Calculated properties

Task: estimate the HSE06@PBE result for S₅Se₃Sn₄ (Cm) ([100] axis strained uniaxially by -1.6%).
Answer: theoretical lowest direct bandgap 1.196 eV
In experiments on unstrained SnS1.25Se0.75 (alloy, P-3m1), the optical gap is 1.71 eV (300 K, piezoreflectance).

Q: What does GGA-PBE give for Cl₆K₂Mo (Fm-3m) (under biaxial strain of +2.25% in the (111) plane)?
A: The magnetic moment per atom is 0.2 μ_B/atom.

Q: What does mBJ give for NbO₄Y (P-4m2) (remark: doubtful)?
A: The effective mass of electrons is 0.91 m_0.

Task: estimate the RPBE result for Cu₃NbSSe₃ (R3m).
Answer: effective mass of electrons 1.10 m_0

Q: What does HSEsol give for Ge₃Si (P6₃mc) (-2.4% biaxial strain in (0001), no Poisson relaxation)?
A: The theoretical E_gap is 0.7 eV.

Task: estimate the r²SCAN result for Al₃C₆Zr₄ (P6₃/mmc) ([11-20] axis strained by +2%, remaining dimensions unchanged).
Answer: average nearest-neighbor distance ⟨dNN⟩ 2.174 Å, shortest Al nearest-neighbour distance 1.949 Å and longest Al bond length in the first coordination shell 2.075 Å

Q: What does GGA-PBE give for BiLiSe₃ (R-3c)?
A: The min. optical phonon freq. at Γ (imag. as negative) is -78.83 1/cm.

Q: What does GGA-PBE give for GaInN₃Sc (P3m1)?
A: The effective mass of electrons is 0.15 m_0.

Task: estimate the LAK result for GaInMgO₄ (R3m).
Answer: theoretical E_gap 3.0 eV

Task: estimate the r²SCAN+D3(BJ) result for Mo₃S₆Se₂W (Pm) ([010] axis strained uniaxially by +0.5%) (remark: doubtful).
Answer: effective mass of electrons 0.65 m_0

Task: estimate the r²SCAN result for PbSc2SnO6 (R32).
Answer: effective mass of electrons 1.50 m_0

Q: What does GW (G₀W₀@PBE) give for GePtZr (F-43m)?
A: The theoretical lowest direct bandgap is 2.433 eV.